At the r²SCAN level, Pd4Se (P-421c) (-1% biaxial strain in the (001) plane) shows an atomic volume of 15.8 Å3/atom. At the PET-OMat-S (machine-learned potential) level, hexagonal AgIn (P-6m2, #187) (+4.5% (0001) biaxial strain) shows an atomic volume of 22.4 Å3/atom. According to PBEsol, orthorhombic ordered Hf<sub>0.5</sub>Ti<sub>0.5</sub>O<sub>2</sub> (Pmmm, #47) (-1.2% uniaxial deformation along [100]) has an atomic volume of 11.4 Å3/atom. According to LDA, AuBi3 (P4/mmm) has an atomic volume of 29.2 Å3/atom. At the PBE level, monoclinic LiCoF<sub>4</sub> (P2<sub>1</sub>/c, #14) (-1% uniaxial deformation along [100]) (remark: not the ground state) shows an atomic volume of 11.2 Å3/atom. Experimentally, unstrained LiCoF4 (P21/c) has a volume of 10.61 Å³/atom (diffraction). According to PBE+U, t-ZrO<sub>2</sub> has an atomic volume of 11.6 Å3/atom. Measurements on it find a volume of 11.16 Å³/atom (diffraction). According to LDA, cubic PbTiO3 (Pm-3m) (started as Pmmm) has an atomic volume of 11.7 Å3/atom. Experimentally, PbTiO3 (P4mm) has a volume of 12.62 Å³/atom (298 K, diffraction). At the r²SCAN level, HfZr3O8 (Amm2) (-3% biaxial strain in the (001) plane) shows an atomic volume of 10.7 Å3/atom. According to PBE, trigonal EuSnN<sub>2</sub> (P3m1, #156) (+1.6% (0001) biaxial strain) has an atomic volume of 18.6 Å3/atom. According to PBEsol, rhombohedral AgGaS<sub>2</sub> (R3m, #160) has an atomic volume of 18.6 Å3/atom. In experiments on AgGaS2 (I-42d), the volume is 21.30 Å³/atom (diffraction). At the revTPSS level, orthorhombic ordered Ga<sub>0.2</sub>In<sub>0.8</sub>P (Imm2, #44) (P = 0.5 GPa) shows an atomic volume of 24.5 Å3/atom. According to revPBE+D3(BJ), rhombohedral ordered In<sub>0.2</sub>Ga<sub>0.8</sub>P<sub>0.4</sub>Sb<sub>0.6</sub> (R3m, #160) has an atomic volume of 26.1 Å3/atom. According to PBE, rhombohedral Cu<sub>2</sub>SeP (R-3m, #166) has an atomic volume of 15.8 Å3/atom. According to r²SCAN, orthorhombic TiW<sub>2</sub>NbC<sub>4</sub> (Pmm2, #25) (P = 5 GPa) has an atomic volume of 10.7 Å3/atom. According to EAM (force field), orthorhombic Fe<sub>2</sub>Co<sub>3</sub>Pt (Cmmm, #65) (-1% uniaxial deformation along [001]) has an atomic volume of 11.4 Å3/atom. According to PBEsol, tetragonal MgZn<sub>5</sub>P (P4/mmm, #123) has an atomic volume of 15.9 Å3/atom. According to rVV10, tetragonal SnCdSSe (P4/mmm, #123) has an atomic volume of 24.8 Å3/atom. At the PBE level, trigonal Te (P3<sub>1</sub>21, #152) (-1% (0001) biaxial strain) shows an atomic volume of 34.5 Å3/atom. In the lab, unstrained Te (P3121) shows a volume of 33.99 Å³/atom (diffraction). According to rev-vdW-DF2, Si6O (P-31m) has an atomic volume of 14.1 Å3/atom. According to r2SCAN+D3(BJ), hexagonal LiBeAs (P6<sub>3</sub>/mmc, #194) has an atomic volume of 15.2 Å3/atom. When LiBeAs (P4/nmm) is measured, the volume is 14.57 Å³/atom (diffraction). At the PBEsol level, SnSi6C7 (R3m) (+1% biaxial strain in the (0001) plane) shows an atomic volume of 11.3 Å3/atom. At the r2SCAN+rVV10 level, ZrSiTe (P4/nmm) (remark: doubtful: it relaxed to a cell whose proportions differ from the given one's by over 8%) shows an atomic volume of 22.3 Å3/atom. When ZrSiTe (P4/nmm) is measured, the volume is 21.66 Å³/atom (295 K, diffraction). According to LDA, hexagonal TiPBr (P-6m2, #187) (+1.5% (0001) biaxial strain) has an atomic volume of 21.9 Å3/atom. At the PET-OMAD-S (machine-learned potential) level, KCdCl3 (Pm-3m) shows an atomic volume of 27.4 Å3/atom.